DFT results

DFT-HSE06 predicts that F₅InZr in Imm2 has a calculated smallest direct gap of 4.828 eV.
DFT-PBEsol predicts that lonsdaleite Ge has a volume of 23.0 Å³ per atom. Measurements on Ge (Fd-3m) find a volume of 22.63 Å³/atom (298 K, diffraction).